Q: What does HSE12s give for monoclinic Sn$_3$O$_4$ (tritin tetraoxide) in P2$_1$/c, monoclinic (uniaxial strain ∥ [001]: +1%)?
A: The calculated smallest direct gap is 2.696 eV.

Q: What does DD-r²SCANH give for tetragonal AlHCl in I4/mmm, tetragonal?
A: The calculated smallest direct gap is 4.204 eV.

In the lab, unstrained YVO4 (I41/amd) shows an optical gap of 4.0 eV (absorption edge, approximate).
Q: What does LDA give for tetragonal YVO$_4$ (yttrium vanadate) in I4$_1$/a, tetragonal (lattice parameters set to ScVO$_4$ values)?
A: The calculated smallest direct gap is 2.945 eV.

Experiment gives AgInTe2 (I-42d) at ambient pressure a smallest direct gap of 1.12 eV (300 K, absorption).
Task: estimate the HSE06 result for chalcopyrite silver indium ditelluride (external pressure of 0.5 GPa).
Answer: calculated smallest direct gap 1.010 eV

Q: What does HSE06 give for orthorhombic Mg$_2$Zn$_2$STe$_3$ in Pmm2, orthorhombic (uniaxial strain ∥ [100]: +3%)?
A: The calculated smallest direct gap is 2.187 eV.

As measured, unstrained GaS (P63/mmc) has a smallest direct gap of 3.05 eV.
Q: What does PBE0-1/3 give for beta-GaS in P63/mmc (+3.38% shear strain between [1-100] and [11-20])?
A: The calculated smallest direct gap is 4.068 eV.

Task: estimate the HSE06 result for ScInN2 in R-3m (at 8 GPa).
Answer: calculated smallest direct gap 4.186 eV

Task: estimate the DD-PBE0 result for orthorhombic Ba$_5$SSe$_4$ in Immm, orthorhombic.
Answer: calculated smallest direct gap 3.399 eV

Task: estimate the PBE0 result for RbAuSe2O8 in P-1.
Answer: calculated smallest direct gap 4.585 eV

Task: estimate the LAK result for tetragonal SrMgZnN$_2$ in I4mm, tetragonal.
Answer: calculated smallest direct gap 0.645 eV

Q: What does HSE06 give for orthorhombic Sr$_2$CdSb$_2$ in Cmc2$_1$, orthorhombic (uniaxial strain ∥ [001]: +1%)?
A: The calculated smallest direct gap is 1.265 eV, the energy relative to the unstrained cell is 0.273 meV/atom and the uniaxial stress, positive in tension is 0.260 GPa.

Q: What does N12-SX give for tetragonal MgCd$_4$S$_5$ in I-4m2, tetragonal?
A: The calculated smallest direct gap is 2.583 eV.

Task: estimate the GW (G0W0@r²SCAN) result for rhombohedral Sr$_2$BiI in R-3m, rhombohedral.
Answer: calculated smallest direct gap 1.935 eV

Task: estimate the rSCAN result for CdSb2 in Pna21.
Answer: calculated smallest direct gap 0.862 eV

Q: What does GGA-PBEsol give for trigonal Ba$_2$MgO$_3$ in P-3m1, trigonal?
A: The calculated smallest direct gap is 2.308 eV.

Measurements on Sr2Ta2O7 (Cmcm) at ambient pressure find a band gap of 4.6 eV (powder).
Task: estimate the HISS+SOC result for orthorhombic Sr$_2$Ta$_2$O$_7$ (strontium pyrotantalate) in Cmcm, orthorhombic (external pressure of 20 GPa).
Answer: calculated smallest direct gap 4.635 eV